DFT results

defect chalcopyrite CdGa2Se4 (I-4) by G0W0 with spin-orbit coupling => calculated E_gap 2.63 eV; vs measured: band gap 2.43 eV